First-principles data

With SevenNet-0 (machine-learned potential), we obtain for Ca2TiMnO6 (Fm-3m) (remark: not the ground state; without LO-TO splitting) a highest-frequency Γ mode without LO–TO splitting of 807 cm⁻¹.

With PET-MAD-S 1.6 (machine-learned potential), we obtain for AuNaTe4 (P2/c) (remark: doubtful: it relaxed to a cell whose proportions differ from the given one's by over 8%; without LO-TO splitting) a highest-frequency Γ mode without LO–TO splitting of 174 cm⁻¹.

Calculations on Y2CdSe4 (P3m1) (at 1 GPa) with B3LYP yield a calculated minimum direct energy gap of 1.655 eV.

Calculations on 4H-germanium carbide (started as P63mc) with r2SCAN meta-GGA yield a cell parameter a of 3.227 Å, a cell parameter along the c axis of 10.58 Å, a mass per unit volume of 5.893 g/cm³, an average nearest-neighbor distance of 1.977 Å and a shortest Ge nearest-neighbor distance of 1.976 Å.

With SevenNet-0 (machine-learned potential), we obtain for LuLaPCl (R3m) a lowest Γ-point phonon frequency excluding acoustic modes (imaginary reported as negative) of 92.91 cm⁻¹.

With MACE-MPA-0 (machine-learned potential), we obtain for CdZn5O6 (P3m1) an atomic volume of 13.1 Å3/atom.

Calculations on Mg3ZnO4 (P-43m) (-1.5% biaxial strain in the (001) plane, other dimensions held) with DFT (PBE) yield an average nearest-neighbor distance of 1.972 Å, a smallest first-neighbour distance of oxygen of 1.968 Å and a maximum distance from O to its first-shell neighbors of 1.999 Å.

With rev-vdW-DF2, we obtain for MgSn2ZnO4 (Imm2) (at 3 GPa) an electron effective mass of 0.26 m₀.

Calculations on CoCuAl2 (Fm-3m) with MACE-MPA-0 (machine-learned potential) yield a modulus of rigidity (Hill average) of 60.75 GPa, an aggregate Young's modulus Y (VRH) of 162.5 GPa, a c11 of 203.1 GPa, a c12 of 148.0 GPa, a c44 of 102.4 GPa and a ν (Hill average) of 0.337.

Calculations on SrI2 (strontium iodide) (Fm-3m) with DFT (PBE) yield a ν (Hill average) of 0.357, a longitudinal wave speed cL in a polycrystal of 2.674 km s⁻¹, a transverse sound velocity vt of the polycrystalline aggregate of 1.261 km s⁻¹ and a Debye temperature derived from elastic moduli of 120.0 K.

Calculations on LaRh3B2 (P6/mmm) with MS2 (remark: doubtful: it includes the strain energy of another functional's geometry) yield a formation energy per atom of -0.59 eV per atom.

With LAK, we obtain for AlBSb2 (R3m) (at 3 GPa) a calculated minimum direct energy gap of 0.202 eV.

Calculations on a sheet of GeSe (-2% biaxial strain in its plane) with DFT (PBEsol) yield a lowest Γ-point phonon frequency excluding acoustic modes (imaginary reported as negative) of 70.37 cm⁻¹.

With r2SCAN meta-GGA, we obtain for WS3 (Cmcm) a calculated minimum direct energy gap of 0.583 eV.

Calculations on 6H-silicon carbide (+3.6% shear strain between [11-20] and [0001]) with SevenNet-l3i5 (machine-learned potential) yield a strain-induced change in total energy of 4.543 meV/atom and a stress in shear of 3.854 GPa.

Calculations on CdSnGe2O7 (C2) with DFT (PBEsol) yield a formation energy per atom of -1.60 eV per atom.

Calculations on Y2GeSiO7 (Cm) (-0.5% biaxial strain in the (010) plane) with DFT (PBE) yield a maximum distance from Ge to its first-shell neighbors of 1.763 Å and a strain perpendicular to the (010) plane of 0.547 %.

Measurements on unstrained LaGaO3 (Pnma) find a band gap of 4.4 eV. Calculations on LaGaO3 (lanthanum gallate) (Imma) (+1.5% biaxial strain in the (010) plane, other dimensions held) with r2SCAN+D4 yield a calculated minimum direct energy gap of 4.168 eV.

Calculations on Co3Ru3Ni2 (Pmm2) with LAK yield a magnetic moment of 1.39 μB per atom.

Calculations on Pt5Ni3 (Cmm2) with MEAM (force field) yield a modulus of rigidity (Hill average) of 68.18 GPa, an aggregate Young's modulus Y (VRH) of 187.3 GPa, a ν (Hill average) of 0.373, a longitudinal wave speed cL in a polycrystal of 4.386 km s⁻¹, a transverse sound velocity vt of the polycrystalline aggregate of 1.971 km s⁻¹ and a Debye temperature derived from elastic moduli of 277.2 K.

With optB88-vdW, we obtain for HfSSe (P3m1) (+1.5% uniaxial strain along [0001]) an atomic volume of 24.3 Å3/atom.

Calculations on WMoO6 (Cmcm) (-4.5% biaxial strain in the (001) plane) with DFT (PBEsol) yield an atomic volume of 12.9 Å3/atom.

Calculations on SnSi5C6 (P3m1) (-0.8% biaxial strain in the (0001) plane) with PET-OMat-S (machine-learned potential) yield an atomic volume of 11.2 Å3/atom.

With DFT (PBEsol), we obtain for Ag11CuSn4 (Fmm2) (-1.5% biaxial strain in the (010) plane) a mean density of states in a window of roughly ±0.4 eV centred on EF of 0.249 states/eV per atom.

With DFT (PBEsol), we obtain for NaCrMn3O8 (P-1) a calculated electronic band gap of 0.00 eV.

Calculations on trigonal tellurium (P3221) (+1.6% uniaxial strain along [11-20]) with r2SCAN+D3(BJ)-ATM yield a strain-induced change in total energy of 0.425 meV/atom and a longitudinal stress in uniaxial tension (+) or compression (−) of 0.244 GPa.

Experimentally, Co (Fm-3m) has a bulk modulus of 182 GPa (300 K). Calculations on beta-cobalt with r2SCAN meta-GGA yield an incompressibility of 214 GPa.

With DFT (PBEsol), we obtain for MnSe (manganese(II) selenide) (P63/mmc) (remark: not the ground state) a magnetic moment of 2.14 μB per atom.

Experiment gives TiS2 (P-3m1) an optical gap of 0.7 eV (C6 (CdI2 type), 298 K, near-stoichiometric, slightly Ti-rich). With r2SCAN+rVV10, we obtain for TiS2 (titanium(IV) sulfide) (P-3m1) a calculated electronic band gap of 0.15 eV.

With DFT (PBE), we obtain for KRb3Ni2O4 (Amm2) (+2.4% biaxial strain in the (001) plane, other dimensions held) a magnetic moment of 0.40 μB per atom.

With PBE+D3, we obtain for CdSnS3 (R3m) (-1.5% uniaxial strain along [1-100]) a mean density of states in a window of roughly ±0.2 eV centred on EF of 0.248 states/eV per atom.

Calculations on CsHg4As3 (P4/mmm) with PET-OMat-S (machine-learned potential) yield an incompressibility of 22 GPa.